Benchmark for C5H9N2O8Yb (C2221)

Volume
- calculated, r2SCAN+rVV10: 9.95 Å³/atom
- lab: 10.16 Å³/atom (296 K, diffraction)